With DFT-r2SCAN, we obtain for silver(I) telluride (Cmce, #64) an aggregate shear-wave velocity V$_{S}$ of 1.241 km s⁻¹ and a Debye temperature from elastic constants of 145.4 K. Experiment gives Ag2Te (α, monoclinic, P21/c) a Debye temperature of 150 K (80 K).
With DFT-r2SCAN, we obtain for AlGa$_{2}$In$_{3}$As$_{6}$ (P3m1, #156) an aggregate shear-wave velocity V$_{S}$ of 2.585 km s⁻¹ and a Debye temperature from elastic constants of 290.5 K.
Calculations on Al$_{5}$GaN$_{6}$ (Pm, #6) with DFT-PBEsol yield an aggregate shear-wave velocity V$_{S}$ of 5.578 km s⁻¹ and a Debye temperature from elastic constants of 839.1 K.
With revPBE, we obtain for Al$_{3}$PAs$_{2}$ (P3m1, #156) an aggregate shear-wave velocity V$_{S}$ of 3.692 km s⁻¹ and a Debye temperature from elastic constants of 428.2 K.
With DFT (LDA), we obtain for Al$_{3}$As$_{2}$Sb (I-4m2, #119) an aggregate shear-wave velocity V$_{S}$ of 3.090 km s⁻¹ and a Debye temperature from elastic constants of 353.3 K.
Calculations on InAl$_{5}$P$_{6}$ (P31m, #157) with DFT-PBEsol yield an aggregate shear-wave velocity V$_{S}$ of 3.829 km s⁻¹ and a Debye temperature from elastic constants of 459.5 K.
With DFT-PBEsol, we obtain for rutile nickel(II) fluoride an aggregate shear-wave velocity V$_{S}$ of 2.929 km s⁻¹ and a Debye temperature from elastic constants of 442.4 K. As measured, it has a transverse speed of sound of 3.088 km/s (rutile, 300 K, isotropic Hill average from single-crystal elastic constants, ultrasonic pulse) and a Debye temperature of 459 K (single crystal, from elastic constants).
With DFT-r2SCAN, we obtain for Mg2TaSb3O12 (Cmm2) an aggregate shear-wave velocity V$_{S}$ of 4.036 km s⁻¹ and a Debye temperature from elastic constants of 595.7 K.
Calculations on B$_{3}$PAsSb (P3m1, #156) with DFT-PBE yield an aggregate shear-wave velocity V$_{S}$ of 4.771 km s⁻¹ and a Debye temperature from elastic constants of 637.7 K.
With PET-OMAD-S (machine-learned potential), we obtain for zinc-blende Sn$_{0.5}$Ge$_{0.5}$ an aggregate shear-wave velocity V$_{S}$ of 2.134 km s⁻¹ and a Debye temperature from elastic constants of 231.7 K.
Calculations on cubic thallium(I) iodide with r2SCAN+rVV10 yield an aggregate shear-wave velocity V$_{S}$ of 1.177 km s⁻¹ and a Debye temperature from elastic constants of 117.6 K. When TlI (Cmcm) is measured, the Debye temperature is 103 K (polycrystal, calorimetric, specific heat at 1.7-20 K).
Calculations on ordered Hf$_{0.5}$Zr$_{0.5}$N (P3m1, #156) with PET-MAD-S 1.6 (machine-learned potential) yield an aggregate shear-wave velocity V$_{S}$ of 4.059 km s⁻¹ and a Debye temperature from elastic constants of 586.0 K.
Calculations on GeSiS$_{2}$Se$_{2}$ (P1, #1) (ordered P1 structure with 58% unlike-atom pairs) with PET-OMAD-S (machine-learned potential) yield an aggregate shear-wave velocity V$_{S}$ of 1.944 km s⁻¹ and a Debye temperature from elastic constants of 220.8 K.
With optB88-vdW, we obtain for ordered Si$_{0.5}$Ge$_{0.5}$ (Cm, #8) an aggregate shear-wave velocity V$_{S}$ of 3.829 km s⁻¹ and a Debye temperature from elastic constants of 447.6 K.
Calculations on Ge2CO6 (C2) with DFT-PBEsol yield an aggregate shear-wave velocity V$_{S}$ of 3.076 km s⁻¹ and a Debye temperature from elastic constants of 456.6 K.
With DFT-PBEsol, we obtain for Pb$_{2}$Cs$_{2}$Br$_{3}$I$_{3}$ (Cmmm, #65) an aggregate shear-wave velocity V$_{S}$ of 1.214 km s⁻¹ and a Debye temperature from elastic constants of 114.0 K.
With DFT-PBE, we obtain for AgHgPd$_{2}$ (C2/m, #12) an aggregate shear-wave velocity V$_{S}$ of 1.599 km s⁻¹ and a Debye temperature from elastic constants of 207.9 K.
With DFT-r2SCAN, we obtain for TaSi (Cmmm, #65) an aggregate shear-wave velocity V$_{S}$ of 2.971 km s⁻¹ and a Debye temperature from elastic constants of 394.5 K.
With RPBE, we obtain for Mo$_{2}$WTa (P2/m, #10) an aggregate shear-wave velocity V$_{S}$ of 2.825 km s⁻¹ and a Debye temperature from elastic constants of 368.1 K.
With SevenNet-l3i5 (machine-learned potential), we obtain for VTiHfN$_{3}$ (P-3m1, #164) (ordered P-3m1 structure with 33% unlike-atom pairs) an aggregate shear-wave velocity V$_{S}$ of 3.360 km s⁻¹ and a Debye temperature from elastic constants of 521.1 K.
With r2SCAN+D4, we obtain for Na$_{3}$SI (Pm-3m, #221) an aggregate shear-wave velocity V$_{S}$ of 2.245 km s⁻¹ and a Debye temperature from elastic constants of 241.0 K.
With SevenNet-0 (machine-learned potential), we obtain for NiNbSi (P4$_{2}$22, #93) an aggregate shear-wave velocity V$_{S}$ of 2.047 km s⁻¹ and a Debye temperature from elastic constants of 277.4 K.
Calculations on Al$_{2}$GaYN$_{4}$ (Pm, #6) with DFT-PBEsol yield an aggregate shear-wave velocity V$_{S}$ of 3.770 km s⁻¹ and a Debye temperature from elastic constants of 543.9 K.
With DFT-PBEsol, we obtain for GaInAg$_{2}$O$_{4}$ (P2/m, #10) an aggregate shear-wave velocity V$_{S}$ of 2.314 km s⁻¹ and a Debye temperature from elastic constants of 328.4 K.
With SCC-DFTB (tight binding), we obtain for silicon (C2/m, #12) an aggregate shear-wave velocity V$_{S}$ of 5.049 km s⁻¹ and a Debye temperature from elastic constants of 602.2 K. As measured, Si (Fd-3m) has a transverse speed of sound of 5420 m/s, or 5.42 km/s (average value). As measured, Si (phase not stated) has a Debye temperature of 625 K (100 to 300 K, calorimetric, chosen to fit specific heat at 100-300 K).
Calculations on ordered In$_{0.4}$Ga$_{0.6}$As (C2, #5) with r2SCAN+SOC yield an aggregate shear-wave velocity V$_{S}$ of 2.671 km s⁻¹ and a Debye temperature from elastic constants of 302.6 K.
Calculations on YNbO4 (P2/c) with DFT-PBEsol yield an aggregate shear-wave velocity V$_{S}$ of 3.514 km s⁻¹ and a Debye temperature from elastic constants of 510.9 K.
Calculations on wurtzite BP (P63mc) with rev-vdW-DF2 yield an aggregate shear-wave velocity V$_{S}$ of 7.436 km s⁻¹ and a Debye temperature from elastic constants of 1067 K. In the lab, BP (sphalerite, F-43m) shows a Debye temperature of 980 K (approximate).
With SevenNet-l3i5 (machine-learned potential), we obtain for Zr$_{2}$HfN$_{3}$ (C2/m, #12) (C2/m-ordered) an aggregate shear-wave velocity V$_{S}$ of 3.663 km s⁻¹ and a Debye temperature from elastic constants of 529.9 K.
Calculations on nantokite (cuprous chloride) (zinc-blende starting geometry) with PBEsol+D3(BJ) yield an aggregate shear-wave velocity V$_{S}$ of 1.108 km s⁻¹ and a Debye temperature from elastic constants of 142.7 K. Measurements on it find a transverse speed of sound of 1.456 km/s (zincblende, Hill average from single-crystal stiffnesses, ultrasonic pulse) and a Debye temperature of 240 K (sphalerite, 300 K).
Calculations on InGa2Al3P6 (P31m) with DFT-PBE yield an aggregate shear-wave velocity V$_{S}$ of 3.644 km s⁻¹ and a Debye temperature from elastic constants of 432.4 K.
Calculations on InSc$_{2}$YN$_{4}$ (P2/m, #10) with DFT-PBE yield an aggregate shear-wave velocity V$_{S}$ of 4.508 km s⁻¹ and a Debye temperature from elastic constants of 636.7 K.